Task: estimate the r2SCAN+rVV10 result for C$_{5}$H$_{6}$IN$_{3}$O$_{2}$ (P2$_{1}$2$_{1}$2$_{1}$).
Answer: mean atomic volume 12 Å3/atom
In experiments on C5H6IN3O2 (P212121), the volume is 12.28 Å³/atom (173 K, diffraction).

Q: What does r2SCAN give for NiRh$_{2}$S$_{4}$ (nickel rhodium sulfide) (Imma)?
A: The mean atomic volume is 16 Å3/atom.

Q: What does r2SCAN+U give for BiMnO$_{3}$ (bismuth manganese oxide) (Cc)?
A: The mean atomic volume is 12 Å3/atom.

Task: estimate the r2SCAN result for the Sc-Pd-Pt compound ScPd$_{6}$Pt (P4/mmm).
Answer: mean atomic volume 15 Å3/atom

Q: What does r2SCAN+rVV10 give for KGdMnTe$_{3}$ (potassium gadolinium manganese telluride) (Cmcm)?
A: The mean atomic volume is 33 Å3/atom.

Task: estimate the r2SCAN result for the Y-Ru-Cu compound Y$_{6}$RuCu$_{5}$ (Cmmm).
Answer: mean atomic volume 21 Å3/atom

Task: estimate the r2SCAN result for Sr2ScAg3Sn4 (P-4m2).
Answer: mean atomic volume 26 Å3/atom

Task: estimate the r2SCAN result for V$_{12}$MoSi$_{3}$ (vanadium molybdenum silicide) (Pmmm).
Answer: mean atomic volume 13 Å3/atom

Task: estimate the r2SCAN result for SrGeOS (Pbcm).
Answer: mean atomic volume 22 Å3/atom

Task: estimate the r2SCAN+U+rVV10 result for MgCr2F12 (P-1).
Answer: mean atomic volume 12 Å3/atom

Task: estimate the r2SCAN result for TiNbGaAl (Pmmm).
Answer: mean atomic volume 16 Å3/atom

Task: estimate the r2SCAN result for K$_{3}$LaGe$_{2}$O$_{7}$ (P6$_{3}$/mmc).
Answer: mean atomic volume 19 Å3/atom

Task: estimate the r2SCAN result for Ca$_{6}$PdSi$_{2}$ (calcium palladium silicide) (P-62m).
Answer: mean atomic volume 28 Å3/atom

Task: estimate the r2SCAN result for Ra$_{2}$GdAmO$_{6}$ (radium gadolinium americium oxide) (Fm-3m).
Answer: mean atomic volume 17 Å3/atom

Q: What does r2SCAN+rVV10 give for TaRu$_{2}$Te$_{6}$ (tantalum ruthenium telluride) (C2/m)?
A: The mean atomic volume is 26 Å3/atom.

Q: What does r2SCAN give for the La-Ni-Au compound LaNiAu (P2$_{1}$/c)?
A: The mean atomic volume is 21 Å3/atom.

Task: estimate the r2SCAN result for Ti$_{3}$TaGa$_{2}$C$_{2}$ (titanium tantalum gallium carbide) (P3m1).
Answer: mean atomic volume 14 Å3/atom

Q: What does r2SCAN+rVV10 give for ZrBr2 (R3m)?
A: The mean atomic volume is 25 Å3/atom.

Q: What does r2SCAN give for BaSO$_{3}$ (Pm)?
A: The mean atomic volume is 17 Å3/atom.

Q: What does r2SCAN give for TiV2Pt9 (P4/mmm)?
A: The mean atomic volume is 15 Å3/atom.

Task: estimate the r2SCAN+U result for InUF$_{6}$ (indium uranium fluoride) (Fm-3m).
Answer: mean atomic volume 28 Å3/atom

Q: What does r2SCAN give for Ca8Zn2In (Imm2)?
A: The mean atomic volume is 32 Å3/atom.

Q: What does r2SCAN+U give for CuMgRhO4 (Imma)?
A: The mean atomic volume is 11 Å3/atom.

Task: estimate the r2SCAN result for KPt$_{2}$F$_{11}$ (potassium platinum fluoride) (Ibam).
Answer: mean atomic volume 17 Å3/atom